Calculated properties

At the r2SCAN meta-GGA level, Li2BeF4 (space group P63) shows a formation energy of -3.26 eV/atom. Experiment gives Li2BeF4 (R-3) a formation enthalpy of -2274 kJ/mol, or -3.367 eV/atom (298 K).

According to GGA-PBEsol, Ti$_5$AgSb$_3$ (space group P6$_3$/mcm, No. 193) has a net magnetic moment of 0.00 μB/atom.

At the r2SCAN meta-GGA level, Cr2MnFe2B2 (space group Cmmm) shows a volume of 10.0 Å³/atom.

According to HSE06 hybrid DFT, Na$_2$HfSe$_3$ (space group C2/m, No. 12) has a calculated band gap of 2.43 eV.

At the r²SCAN+rVV10 level, CaGa2Te4 (space group I-4) shows a volume of 32.8 Å³/atom.

According to r2SCAN meta-GGA, NiRh$_3$Be$_3$ (space group R-3, No. 148) has a net magnetic moment of 0.12 μB/atom.

According to HSE06 hybrid DFT, LiSr$_2$AlO$_4$ (space group I-4, No. 82) has a calculated least direct gap of 5.73 eV and a density of 4.18 g/cm³.

According to HSE06 hybrid DFT, AlF$_3$ (space group P6$_3$22, No. 182) has a volume of 9.8 Å³/atom. As measured, AlF3 (R-3c) has a volume of 10.92 Å³/atom (diffraction).

According to r2SCAN meta-GGA, NaLi$_2$NbO$_4$ (space group P2$_1$/m, No. 11) has a volume of 12.8 Å³/atom.

At the r2SCAN meta-GGA level, CuGeTeO$_6$ (space group Pc, No. 7) shows a net magnetic moment of 0.00 μB/atom.

According to DD-r²SCANH with spin-orbit coupling, LiAuC$_2$ (space group P-6m2, No. 187) has an excess of the least direct gap over the band gap by DD-r2SCANH of 0.29 eV.

According to PBEsol+U+V, Fe$_2$O$_3$ (space group C2/m, No. 12) (element: Fe) has a mean U by linear response of 6.24 eV, a mean V to the ligands by linear response of 1.20 eV and a d share of the valence-band top by PBEsol+U+V of 14 %.

According to r2SCAN meta-GGA, Y$_4$Fe$_3$IrSi$_4$ (space group P-4m2, No. 115) has a density of 6.27 g/cm³, an energy above competing phases of 68 meV/atom, a cohesive energy of 5.36 eV/atom and a states at Fermi level of 0.56 per eV per atom.

According to r²SCAN+U, RaFeO$_3$ (space group P-3m1, No. 164) has a calculated least direct gap of 1.20 eV.

At the GW (G0W0 from r²SCAN) level, CsPF6 (space group R-3) shows a calculated band gap of 13.24 eV.

According to r²SCAN+rVV10, LiOsO$_4$ (space group C2/m, No. 12) has a density of 6.99 g/cm³ and a cohesive energy of 4.94 eV/atom.